DFT results

With vdW-DF-cx, we obtain for 1T-Te2V [P-3m1] a heat of formation of -0.3 eV per atom.

Calculations on Ga2Nd2Te [R-3m] with DFT-r2SCAN yield a heat of formation of -1.2 eV per atom.

Calculations on B4IrW [P-6m2] with DFT-r2SCAN yield a heat of formation of -0.2 eV per atom.

Calculations on TaSe [R-3m] with DFT-r2SCAN yield a heat of formation of -0.7 eV per atom.

With DFT-r2SCAN, we obtain for In5Rh2Sc4 [P2/m] a heat of formation of -0.7 eV per atom.

Calculations on Ti2Cu3 [I4/mmm] with DFT-r2SCAN yield a heat of formation of -0.1 eV per atom. When Ti2Cu3 (I4/mmm) is measured, the formation enthalpy is -46.8 kJ/mol (calorimetry).

With DFT-r2SCAN, we obtain for YCu2P2 [P-3m1] a heat of formation of -0.8 eV per atom.

With DFT-r2SCAN, we obtain for CuLiP [P4/nmm] a heat of formation of -0.5 eV per atom.

With DFT-r2SCAN, we obtain for AlCSc2 [P63/mmc] (no spin) a heat of formation of -0.5 eV per atom.

Calculations on Cr2P3 [C2/m] (no spin) with DFT-r2SCAN yield a heat of formation of -0.4 eV per atom.

Calculations on C16Nb7TiZr8 [P-1] with DFT-r2SCAN yield a heat of formation of -0.9 eV per atom.

With DFT-HSE06, we obtain for Ba16Hf15O48Si [Fm-3m] (no spin) a heat of formation of -3.4 eV per atom.

Calculations on C15 Laves phase BaPt2 with r2SCAN+rVV10 yield a heat of formation of -0.9 eV per atom.

With r2SCAN+rVV10, we obtain for MoSb7As24Te48 [Cm] a heat of formation of 0.0 eV per atom.

With DFT-r2SCAN, we obtain for Hf2OsRu [Fm-3m] a heat of formation of -0.8 eV per atom.

Calculations on CuAlSeS [I212121] with HSE06+D3 yield a heat of formation of -0.9 eV per atom.

Calculations on Cd15Hg8PtS8Se16 [P1] (no spin) with r2SCAN+rVV10 yield a heat of formation of -0.5 eV per atom.

With r2SCAN+U, we obtain for Cu7Lu24MnO48 [P-1] a heat of formation of -3.1 eV per atom.

Calculations on Li2FeScO4 [I-4m2] with r2SCAN+U yield a heat of formation of -2.6 eV per atom.

Calculations on RhSi3U2 [P6/mmm] with DFT-r2SCAN yield a heat of formation of -0.7 eV per atom.

Calculations on TaV2C2 [R-3m] with DFT (LDA) yield a heat of formation of -0.6 eV per atom.

With r2SCAN+U, we obtain for GeLi2MgO4 [Pmn21] (no spin) a heat of formation of -2.4 eV per atom.

With r2SCAN+U, we obtain for Li4Cr2Ti3V3O16 [Cm] a heat of formation of -2.7 eV per atom.

With DFT-r2SCAN, we obtain for BaO11Ti5 [P21/c] a heat of formation of -3.4 eV per atom.